DFT results

crystal & space group & experiment & functional & mean atomic volume [Å³/atom] \\
\hline
monoclinic Na6ZnSn2 & C2/m, no. 12 & volume = 28.26 Å³/atom (293 K, diffraction) & r2SCAN & 28.0 \\
monoclinic Hg2AlIn3Se8 & C2, no. 5 & - & PBEsol & 27.7 \\
orthorhombic EuPtAl3 & Fmm2, no. 42 & - & PBEsol & 19.6 \\
tetragonal GaAlP2 & P-4m2, no. 115 & - & GFN1-xTB (tight binding) & 21.9 \\